{"compound": "YInN2", "space_group": "R-3m", "method": "GW (G0W0@PBE)", "computed band-gap energy [eV]": 2.0}
{"compound": "CuAuGa2Se4", "space_group": "I-4", "method": "B3LYP", "computed band-gap energy [eV]": 1.1}
{"compound": "SnO", "space_group": "Cmce", "method": "mBJ", "computed band-gap energy [eV]": 1.9, "measured": "SnO (P4/nmm): band gap = 0.7 eV"}
{"compound": "rutile FeF2", "space_group": "P42/mnm", "system": "+2% uniaxial strain along [100]", "method": "WC", "computed band-gap energy [eV]": 0.3}